Computed values

W2MoReS8 in Pmm2 by PBE+D3(BJ) -> bulk modulus B 58 GPa
In2N3Sc in #36, under uniaxial strain of +1% in the [001] direction by GGA-PBE -> volume 16 Å^3/atom
ZrMoCoSi2 in I-4m2, +0.5% biaxial strain in the (001) plane by GGA-PBEsol -> density of electronic states g(E) within roughly 0.2 eV on either side of the Fermi level 1.005 states/eV per atom, spin polarization near E_F -26.68 %, largest on-site spin moment 0.689 μ_B, energy relative to the unstrained structure 0.494 meV atom⁻¹, mean biaxial stress (tension positive) 0.947 GPa
TiTaSi2 in Pmmm, on the lattice of TiVSi2 by GGA-PBE (remark: without LO-TO splitting) -> ω_max(Γ) 429 1/cm
Ta5NbN6 in Imm2 by GGA-PBE -> unit cell dimension a 5.840 angstrom, b-axis length 9.063 angstrom, c-axis lattice parameter 5.233 angstrom, ρ 12.97 g cm⁻³, avg. NN distance r_NN 2.095 angstrom, minimum distance from Nb to its nearest neighbors 2.062 angstrom
Cu3Mg2O5 in #44 by optB88-vdW -> density of electronic states g(E) within roughly 0.2 eV on either side of the Fermi level 0.818 states/eV per atom
AlO6Sc2Y in #187 by GGA-PBEsol (remark: doubtful) -> orientationally averaged effective hole mass (harmonic average) 2.732 m0
zincblende SZn in #216, under uniaxial strain of +2% in the [111] direction by GGA-PBEsol -> energy relative to the unstrained structure 2.715 meV atom⁻¹, σ_uniaxial (tensile > 0) 2.417 GPa
ordered Mg0.75Zn0.25O in #12, +1.5% equibiaxial strain in (001) by GGA-PBE -> energy relative to the unstrained structure 3.712 meV atom⁻¹, mean biaxial stress (tension positive) 4.194 GPa
ordered W0.5Mo0.5N in #164, under uniaxial strain of +1.5% in the [0001] direction by revPBE -> density of electronic states g(E) within roughly 0.2 eV on either side of the Fermi level 0.467 states/eV per atom, average Fermi velocity 7.103 10⁵ m/s
Hf2PtSi4V in #6, under uniaxial strain of +2% in the [100] direction by PET-MAD-S 1.6 (machine-learned potential) -> energy relative to the unstrained structure 4.303 meV atom⁻¹, σ_uniaxial (tensile > 0) 2.611 GPa
LiLa2TaO6 in P21/c by GGA-PBEsol -> conduction-band effective mass 2.16 m0
Br4InLi in #156 by DFT-LDA -> formation energy -1.1 eV/atom
Ga4P2AsSb in R3m by MACE-MPA-0+D3(BJ) (machine-learned potential) -> lowest zone-center optical phonon frequency (negative if imaginary) 43.26 1/cm
K3CrF7 in P4/mbm, -1.5% uniaxial strain along [100] by GGA-PBE -> volume 16 Å^3/atom
Ge2SSe in Pmn21 by DFT-LDA -> conduction-band effective mass 0.28 m0
FeO4P in #63 by revTPSS -> largest on-site spin moment 4.078 μ_B [experimental value: FeO4P (Pnma): ordered moment = 4.15 μB (for Fe, at 2 K, by neutron diffraction, on a powder)]
Hf2O7Pb3 in #139 by SevenNet-l3i5 (machine-learned potential) -> formation energy -2.3 eV/atom
Ca2O6SnTe in #12, +1% equibiaxial strain in (001) by SevenNet-l3i5 (machine-learned potential) -> volume 14 Å^3/atom
hexagonal FeGe in #191, AFM stacking of FM (0001) layers by GGA-PBE -> unit cell dimension a 4.962 angstrom, c-axis lattice parameter 4.054 angstrom, ρ 7.404 g cm⁻³, avg. NN distance r_NN 2.481 angstrom [experimental value: FeGe (P6/mmm): a = 5.002, c = 4.055 Å]
Mo4TaTiW2 in #166, -1% equibiaxial strain in (0001) by GGA-PBEsol -> density of electronic states g(E) within roughly 0.2 eV on either side of the Fermi level 0.594 states/eV per atom, energy relative to the unstrained structure 3.658 meV atom⁻¹, mean biaxial stress (tension positive) -3.632 GPa
Pb3ZrTi2O9 in Pm, +3% shear strain between [100] and [010] by r2SCAN meta-GGA -> avg. NN distance r_NN 2.011 angstrom, minimum distance from Zr to its nearest neighbors 1.970 angstrom, longest center-to-vertex distance in the Zr coordination polyhedron 2.409 angstrom
KSrCO3F in P-6m2, +2% biaxial strain in the (11-20) plane by PET-MAD-S 1.6 (machine-learned potential) -> volume 16 Å^3/atom [experimental value: unstrained KSrCO3F (P-6m2): volume = 16.07 Å³/atom (293 K, diffraction)]
BaH2 in Pnma by GGA-PBEsol -> lowest zone-center optical phonon frequency (negative if imaginary) 61.02 1/cm, mean high-frequency relative permittivity 4.590
rhombohedral AgSbTe2 by PBEsol+D3(BJ) (remark: doubtful) -> average Fermi velocity 6.534 10⁵ m/s
Ge2O7SrV in #63 by PBE+U -> volume 14 Å^3/atom
SrHF in F-43m by DFT-LDA -> volume 15 Å^3/atom
NiRu in #166 by GGA-PBEsol (remark: doubtful) -> Drude ħω_p (c-axis component) 6.763 eV
FeMnNi6 in #123, -2.4% equibiaxial strain in (110) by PW91 -> density of electronic states g(E) within roughly 0.2 eV on either side of the Fermi level 0.815 states/eV per atom, spin polarization near E_F -28.75 %, largest on-site spin moment 3.226 μ_B
Ga5P2As3 in R3m by GGA-PBEsol -> unit cell dimension a 3.939 angstrom, c-axis lattice parameter 48.24 angstrom, ρ 4.883 g cm⁻³, avg. NN distance r_NN 2.395 angstrom, minimum distance from As to its nearest neighbors 2.426 angstrom, longest center-to-vertex distance in the As coordination polyhedron 2.450 angstrom
AlNO4 in #82 by GGA-PBEsol -> static dielectric constant ε_0 5
ordered AlSe0.75S0.25 in #156, under uniaxial strain of +0.5% in the [11-20] direction by PET-OMAD-S+D3(BJ) (machine-learned potential) -> energy relative to the unstrained structure 0.072 meV atom⁻¹, σ_uniaxial (tensile > 0) 0.325 GPa